At the rigid-ion Morse (force field) level, monoclinic Sc2TiSiO7 (space group Cm, #8) shows a V/N of 12 A^3/atom.
At the PET-MAD-S 1.6 (machine-learned potential) level, hexagonal SrLa (space group P-6m2, #187) shows a V/N of 43 A^3/atom.
At the DFT-PBEsol level, orthorhombic La2Zn6Sn2Ge (space group Amm2, #38) shows a V/N of 20 A^3/atom.
At the DFT-PBE level, Ruddlesden-Popper Ba2RuO4 shows a V/N of 16 A^3/atom.
At the DFT-PBEsol level, SnGe2Te3 (space group Cm) shows a V/N of 28 A^3/atom.
According to DFT-PBEsol, tetragonal MoSi2 has a V/N of 13 A^3/atom. Measurements on MoSi2 (I4/mmm) find a volume of 13.42 Å³/atom (diffraction).
At the DFT-PBE level, orthorhombic NbW (space group Cmme, #67) shows a V/N of 17 A^3/atom.
According to MACE-MPA-0 (machine-learned potential), PtNiSi2 (space group Pmn21) has a V/N of 14 A^3/atom.
At the MACE-MPA-0 (machine-learned potential) level, orthorhombic ordered Cd0.6Zn0.4Te (space group Imm2, #44) shows a V/N of 34 A^3/atom.
At the DFT-PBEsol level, Nb2CN (space group P-3m1) shows a V/N of 11 A^3/atom.
At the DFT (LDA) level, tetragonal Ga3AsSb2 (space group I-4m2, #119) shows a V/N of 26 A^3/atom.
At the DFT-PBEsol level, hexagonal Mg2Ni (space group P6222, #180) shows a V/N of 17 A^3/atom. In the lab, Mg2Ni (P6222) shows a volume of 17.17 Å³/atom (diffraction).
At the DFT-PBEsol level, monoclinic HfZrCN (space group P21/m, #11) shows a V/N of 12 A^3/atom.
According to PBE+D3(BJ), rhombohedral WSTe (space group R3m, #160) has a V/N of 20 A^3/atom.
At the DFT-PBEsol level, alpha-KHF2 (space group I4/mcm) shows a V/N of 13 A^3/atom. Measurements on it find a volume of 13.68 Å³/atom (diffraction).
According to DFT-PBE, monoclinic Y2GeSiO7 (space group Cm, #8) has a V/N of 14 A^3/atom.
According to DFT-r2SCAN, monoclinic ordered NiGe0.5Si0.5 (space group P21, #4) has a V/N of 12 A^3/atom.
According to PET-OMat-S (machine-learned potential), rhombohedral WMoC (space group R3m, #160) has a V/N of 12 A^3/atom.
At the DFT-r2SCAN level, orthorhombic Hf2Ni3Si4 (space group Cmce, #64) shows a V/N of 13 A^3/atom.
According to MACE-MPA-0 (machine-learned potential), rhombohedral HfZrCO (space group R3m, #160) has a V/N of 12 A^3/atom.
According to SevenNet-l3i5 (machine-learned potential), Hf2TiCN2 (space group Imm2) has a V/N of 11 A^3/atom.
At the PET-OMat-S (machine-learned potential) level, monoclinic InGaAl2SbAs3 (space group Pm, #6) shows a V/N of 27 A^3/atom.
According to DFT-PBE, Co2NiSi6 (space group P-3m1) has a V/N of 13 A^3/atom.
According to GFN1-xTB (tight binding), monoclinic In2GaAlN4 (space group Pm, #6) has a V/N of 15 A^3/atom.
According to CHGNet 0.3.0 (machine-learned potential), hexagonal GdH3O3 (space group P63/m, #176) has a V/N of 9 A^3/atom. As measured, it has a volume of 9.00 Å³/atom (diffraction).
According to PET-OMat-S (machine-learned potential), monoclinic Hf2CoNi2PtSi4 (space group Cm, #8) has a V/N of 14 A^3/atom.
At the DFT-PBEsol level, PbSiGe2 (space group Pmm2) shows a V/N of 26 A^3/atom.
According to WC, α-quartz GeO2 (space group P3121, #152) has a V/N of 13 A^3/atom. Experimentally, it has a volume of 13.54 Å³/atom (298 K, diffraction).
According to SevenNet-0 (machine-learned potential), NaAs (space group P212121) has a V/N of 25 A^3/atom.
At the MACE-MPA-0+D3(BJ) (machine-learned potential) level, orthorhombic GeSi2O6 (space group C222, #21) shows a V/N of 15 A^3/atom.
At the DFT-PBEsol level, orthorhombic FeSb2 (space group Pnnm, #58) shows a V/N of 19 A^3/atom. In the lab, it shows a volume of 20.32 Å³/atom (diffraction).
According to PET-OMat-S (machine-learned potential), zinc-blende CdTe (space group F-43m, #216) has a V/N of 36 A^3/atom. Experiment gives it a volume of 34.01 Å³/atom (diffraction).